Task: estimate the PET-OMat-S (machine-learned potential) result for TiMoPt4 (F-43m).
Answer: formation energy -0.2 eV atom⁻¹

Task: estimate the PBEsol result for SrMgS2 (R-3m, #166).
Answer: K0 64 GPa

Task: estimate the PBEsol result for Fe3Co2Ni (P-3m1, #164) (biaxially strained by +0.75% in the (0001) plane).
Answer: unit-cell parameter a 3.986 Å, lattice parameter c 4.823 Å, volumetric mass density 8.609 g/cm³, average nearest-neighbor distance ⟨dNN⟩ 2.410 Å, minimum distance from Ni to its nearest neighbors 2.412 Å and d_max from Ni to its first coordination shell 2.446 Å

Q: What does CHGNet 0.3.0 (machine-learned potential) give for TiMoCN (P3m1, #156) (+0.5% [1-100] uniaxial strain)?
A: The mean atomic volume is 10 Å³ per atom.

Q: What does PBE give for Mn4Ir7Ge6 (Im-3m, #229)?
A: The net spin moment is 0.0 μB/atom.

Q: What does PBE give for delta-TaN?
A: The C44 is 47.85 GPa, the Hill-averaged Poisson ratio is 0.355, the polycrystalline longitudinal elastic wave velocity vl is 5.603 km s⁻¹, the transverse acoustic velocity vT in polycrystalline form is 2.657 km s⁻¹ and the Debye temperature (elastic) is 403.1 K.

Q: What does MACE-MPA-0+D3(BJ) (machine-learned potential) give for LiNaIn2Se4 (I-4, #82)?
A: The lowest optical-branch frequency at the BZ center (negative for an imaginary mode) is 46.87 cm-1.

In the lab, PbZrO3 (Pbam) shows a volume of 14.27 Å³/atom (100 K, diffraction).
Q: What does MACE-MPA-0 (machine-learned potential) give for PbZrO3 (Cmcm)?
A: The mean atomic volume is 15 Å³ per atom.

Q: What does rigid-ion Morse (force field) give for SnTi2O6 (C222, #21)?
A: The isotropic shear modulus μ (Hill approximation) is 12.91 GPa and the aggregate Young's modulus Y (VRH) is 36.84 GPa.

Task: estimate the LDA result for RuNi (Pm-3m, #221).
Answer: mean atomic volume 12 Å³ per atom

Task: estimate the MS2 result for B2 ScAg.
Answer: DOS near EF (about ±0.2 eV) 0.724 states/eV per atom

Q: What does PBE give for SrPbHfTiO6 (Pmm2, #25) (-3.6% [100] uniaxial strain)?
A: The hole eff. mass (directional harmonic avg.) is 0.497 m_0.